formula  space group  case  method  remark  result  lab value
Ca2Ge  Pnma  -  the RPA on formation and cohesion (on r²SCAN's orbitals)  -  E_f (RPA) -0.64 eV atom⁻¹; RPA cohesive energy 2.96 eV atom⁻¹  -
Co3(C2O4)(SeO3)2  C2/m  -  PBEsol+DMFT at 600 K, paramagnetic  -  maximum DMFT instantaneous local moment √⟨m_z²⟩ 2.91 Bohr magnetons; maximum persistent local moment μ_loc (one Cartesian component, paramagnetic DMFT) 2.89 Bohr magnetons; DMFT band gap in the paramagnetic phase 2.02 eV  -
ZrTi3N4  R-3m  -  r2SCAN meta-GGA  -  K0 282 GPa  -
FeAl6  #63  -  r2SCAN meta-GGA  -  theoretical density 3.52 g/cm3; decomposition energy (negative if stable) 6 meV per atom; energy of cohesion 3.87 eV atom⁻¹; DOS at the Fermi level 0.33 per eV per atom  density = 3.407 g/cm³ (X-ray)
LiCo5S8  #216  -  r2SCAN meta-GGA  -  shear modulus G 40 GPa; Young modulus 106 GPa  -
perovskite CaTiO3  #62  -  AFQMC on the volume (with the RPA's size correction)  -  auxiliary-field QMC bulk modulus B 190.4 GPa; AFQMC equilibrium volume 11.12 Å3/atom; AFQMC volume correction -0.2 %  bulk modulus = 176 GPa, volume = 11.17 Å³/atom (298 K, diffraction)
K2HgSiTe4  #121  -  r²SCAN+rVV10  -  ΔEf -0.65 eV atom⁻¹  -
KAsF6  #148  -  diffusion Monte Carlo on cohesion (with LDA's fixed nodes, against r²SCAN)  -  cohesive energy correction ΔE_coh from diffusion quantum Monte Carlo 0.07 eV atom⁻¹  -
YSi2  P6/mmm  -  r2SCAN meta-GGA  -  average volume per atom 19.1 Å3/atom  volume = 17.71 Å³/atom (diffraction)
Sr2ZnN2  #139  -  r²SCAN+rVV10  -  shear modulus G 39 GPa; Young modulus 99 GPa  -
(011)-oriented ordered AuI1.5Br0.5 surface  #2  -  r²SCAN+rVV10  -  E_surf 0.12 J/m2  -
GaZrN2  #123  -  r2SCAN meta-GGA  -  ΔEf -0.87 eV atom⁻¹  -
Ba2CoH6  Fm-3m  -  r2SCAN meta-GGA  -  average volume per atom 13.4 Å3/atom  -
BaSiF6  R-3  -  r2SCAN meta-GGA  -  average volume per atom 13.0 Å3/atom  BaSiF6 (R-3m): volume = 13.08 Å³/atom (diffraction)
AgAlS2  #156  -  the RPA on a reaction (on r²SCAN's orbitals)  -  RPA reaction energy for release of solid S 0.54 eV per S atom  -
CaCuP  #194  -  r2SCAN meta-GGA  -  magnetic moment per atom 0.00 Bohr magnetons per atom  -
ordered GaAs0.875P0.125  #216  -  HSE06 hybrid DFT  -  ΔEf -0.46 eV atom⁻¹  -
Mn3Fe5  #25  -  r2SCAN meta-GGA  -  average volume per atom 12.7 Å3/atom  -
V4Mo3Al  #160  double counting: fixed, bands: r2scan, kelvin: 600  r²SCAN+DMFT at 600 K with a fixed double counting, paramagnetic  -  calculated paramagnetic-phase band gap from dynamical mean-field theory 0.0 eV; DMFT mass enhancement 1/Z 1.20; Sommerfeld coefficient γ per formula unit from DMFT 19.2 mJ/(mol K²); maximum persistent local moment μ_loc (one Cartesian component, paramagnetic DMFT) 0.30 Bohr magnetons; maximum DMFT instantaneous local moment √⟨m_z²⟩ 1.90 Bohr magnetons  -
PdSe2I6  #2  -  optB86b-vdW  -  ΔEf -0.06 eV atom⁻¹  -
SiSeS  #14  -  r²SCAN+rVV10  -  K0 17 GPa  -
Nd2Fe15Co2  #166  -  r2SCAN meta-GGA  4f moments left out  largest site-resolved magnetic moment 2.86 Bohr magnetons; volume magnetization μ0M 1.84 T; abs(P(EF)) 53 %; ferromagnetic stabilization energy relative to the lowest competing magnetic order 171 meV per magnetic atom  -
FeAl  #123  -  PBEsol+DMFT at 600 K with a fixed double counting, paramagnetic  -  calculated paramagnetic-phase band gap from dynamical mean-field theory 0.0 eV; DMFT mass enhancement 1/Z 2.23; Sommerfeld coefficient γ per formula unit from DMFT 16.0 mJ/(mol K²); maximum DMFT instantaneous local moment √⟨m_z²⟩ 1.88 Bohr magnetons; long-time local moment from DMFT 0.92 Bohr magnetons  FeAl (Pm-3m): band gap = 0 eV (metallic, no gap)
LiCoCrO4  Imma  -  r²SCAN+U  -  shear modulus G 76 GPa; Young modulus 194 GPa  -
LaTi2Ir2  #139  u: 4.4, double counting: fixed, bands: pbesol, kelvin: 600  PBEsol+DMFT at 600 K with U = 4.4 eV and a fixed double counting  -  magnetic-ion character at the poorer band edge in DMFT, set to 0 if gapless or if a wide band determines the gap 0.00 %  -
LaTi2Pd2  #12  -  r2SCAN meta-GGA  -  theoretical density 7.09 g/cm3; decomposition energy (negative if stable) 175 meV per atom; energy of cohesion 4.73 eV atom⁻¹; DOS at the Fermi level 0.82 per eV per atom  -
TlBi2F7  #14  -  r2SCAN meta-GGA  -  theoretical density 7.54 g/cm3; decomposition energy (negative if stable) 35 meV per atom; energy of cohesion 3.73 eV atom⁻¹  -
HfRhZn  Cmcm  -  r2SCAN meta-GGA  -  shear modulus G 68 GPa; Young modulus 180 GPa  -
YP5  #11  -  r2SCAN meta-GGA  -  K0 70 GPa  -
MnNi6Al  #225  -  r2SCAN meta-GGA  -  theoretical density 8.16 g/cm3; decomposition energy (negative if stable) 17 meV per atom; energy of cohesion 4.64 eV atom⁻¹; DOS at the Fermi level 0.54 per eV per atom  -
SrY2F8  #12  -  r2SCAN meta-GGA  -  ΔEf -4.41 eV atom⁻¹  -
GdCr2Ge2C  #123  -  r2SCAN meta-GGA  -  average volume per atom 14.9 Å3/atom  -